PbSc2B2O7 (R32), +1% uniaxial strain along [0001] / PBEsol / computed E_g (direct): 4.215 eV
SrSnS3 (R3m), at 3 GPa / rev-vdW-DF2 / computed E_g (direct): 0.716 eV
Mo₂S₃Se₅W₂ (#156), -0.75% biaxial strain in the (0001) plane / PBE+D3(BJ) / computed E_g (direct): 1.166 eV
GaSe, sheet, +1.5% uniaxial strain along a shortest lattice vector, other dimensions held / HSE06@PBE / computed E_g (direct): 2.700 eV
zinc-blende CdTe (F-43m), -1.2% uniaxial strain along [110] / PBE0 / computed E_g (direct): 1.931 eV [measured: unstrained CdTe (F-43m): band gap = 1.51 eV (single crystal, 300 K, optical absorption)]
chalcopyrite MgSiAs2 (I-42d) / PBE+D2 / computed E_g (direct): 1.256 eV [measured: band gap = 1.83 eV]
CaO₆SrTiZr (#112), -1% uniaxial strain along [001] / HSE06 / computed E_g (direct): 4.461 eV
ordered Mg₀.₅Zn₀.₅O (#160) / HSE06 / computed E_g (direct): 3.207 eV [measured: Mg0.5Zn0.5O (alloy, P63mc): band gap = 4.5 eV (film)]